Calculated properties

Within DFT-LDA, ZrHfPb2O6 (space group P4/mmm, No. 123) (at p = 5 GPa) is found to have a calculated Eg of 2.33 eV.

Within DFT (PBE), SiGeO4 (space group F-43m, No. 216) is found to have a calculated Eg of 3.79 eV.

Al2Mo (space group P4/mmm, No. 123) (+1.5% biaxial strain parallel to (001), zero out-of-plane strain) was studied in DFT (PBE), where its calculated Eg equals 0.00 eV. In the lab, unstrained Al2Mo (phase not stated) shows a band gap of 0 eV (metallic, no gap).

HfGa2CaO6 (space group R-3, No. 148) (at p = 3 GPa) was studied in HSE06@PBE, where its calculated Eg equals 5.61 eV.

TiGeO4 (space group Cmmm, No. 65) (biaxial ε∥ = -0.8%, (001) plane) was studied in B3LYP, where its calculated Eg equals 3.08 eV.

Within DFT (PBE), FeTiLa2O6 (space group R-3, No. 148) (+2% biaxial strain parallel to (0001), zero out-of-plane strain) is found to have a calculated Eg of 0.00 eV.

cubic perovskite MgKF3 was studied in WC, where its calculated Eg equals 7.19 eV.

Within DFT (PBE), Ta2GeTe (space group Imm2) (+3% biaxial strain in the (010) plane, other dimensions held) is found to have a calculated Eg of 0.00 eV.

AlInO3 (space group Imma, No. 74) (biaxial ε∥ = -1%, (010) plane) was studied in HSE06@PBE, where its calculated Eg equals 3.28 eV.

Within r²SCAN+rVV10, open-framework Si (Si24) (biaxial ε∥ = -1.5%, (100) plane) is found to have a calculated Eg of 0.56 eV. When unstrained Si (orthorhombic o-Si24 (CAS zeolite type), Cmcm) is measured, the band gap is 1.3 eV (quasidirect, approximate).

Within r²SCAN+rVV10, an atomically thin sheet of WSO6 is found to have a calculated Eg of 0.00 eV.

SnSi5Ge6 (space group Pm, No. 6) (+3.6% [010]/[100] shear strain) was studied in HSE06 hybrid DFT, where its calculated Eg equals 0.67 eV.

Within mBJ, ZnCd4Se5 (space group I-4m2, No. 119) (-0.8% uniaxial deformation along [001]) is found to have a calculated Eg of 2.00 eV.

Cd2TeSe (space group P-4m2, No. 115) (biaxial ε∥ = -1.5%, (001) plane) was studied in HSE06 hybrid DFT, where its calculated Eg equals 1.24 eV.

Al2Pd3Ni3 (space group R3m, No. 160) (at p = 20 GPa) was studied in optB88-vdW, where its calculated Eg equals 0.00 eV.

Within HSE06@PBE, a sheet of WMoSe4 (+1% biaxial strain in its plane) is found to have a calculated Eg of 1.82 eV.

PbBrI (space group P3m1) was studied in DFT-LDA, where its calculated Eg equals 2.05 eV.

Within GW (G0W0 from PBE), AlGa2As2Sb (space group I-4m2, No. 119) is found to have a calculated Eg of 0.85 eV.

Within HSE06@PBE, Mg3SeTe2 (space group Imm2, No. 44) (biaxial ε∥ = +1.5%, (010) plane) is found to have a calculated Eg of 2.88 eV.

ZrBaS3 (space group Pnma, No. 62) (constrained to the BaZrSe3 lattice) was studied in HSE06 hybrid DFT, where its calculated Eg equals 1.83 eV. Experimentally, unstrained ZrBaS3 (distorted perovskite, Pnma) has a band gap of 1.81 eV (ceramic, 300 K, photoluminescence).

Within HSE06@PBE, hexagonal Na3Sb (space group P63/mmc) (+3% uniaxial strain along [1-100], other dimensions held) is found to have a calculated Eg of 0.95 eV. In the lab, Na3Sb (hexagonal, Na3As type, P63/mmc) shows a band gap of 1.1 eV (n-type).

Within rev-vdW-DF2, CuZnO2 (space group P4mm, No. 99) (constrained to the ZnSnO2 lattice) is found to have a calculated Eg of 0.00 eV.

Within GW (G0W0 from PBEsol), NaCl is found to have a calculated Eg of 8.05 eV. Experimentally, NaCl (Fm-3m) has a band gap of 9.0 eV (approximate value).

GeSi3C (space group Cm, No. 8) (biaxial ε∥ = +2%, (001) plane) was studied in GFN1-xTB (tight binding), where its calculated Eg equals 0.00 eV.